Computed values

ordered Ge$_{2.5}$Si$_{0.5}$N$_{4}$ in I-4, +4.5% shear strain between [100] and [001] / MACE-MPA-0 (machine-learned potential) / elastic strain energy: 9.445 meV per atom / τ: 5.918 GPa
ordered W$_{0.5}$Mo$_{0.5}$S$_{2}$ in P-6m2, -2.4% uniaxial strain along [11-20] / revPBE / computed minimum direct band gap: 1.673 eV [experiment: unstrained W0.5Mo0.5S2 (alloy, P63/mmc): smallest direct gap 1.85 eV (photoluminescence)]
ilmenite-type LiNbO$_{3}$, at 12 GPa / GW (G₀W₀@PBE) / computed minimum direct band gap: 5.608 eV [experiment: LiNbO3 (R3c) at ambient pressure: smallest direct gap 4.0 eV (single crystal, 298 K, direct transition)]
ordered Ge$_{1.5}$Sn$_{1.5}$N$_{4}$ in R3 / PET-OMat-S (machine-learned potential) (remark: without LO-TO splitting) / top zone-centre optical mode: 780 cm-1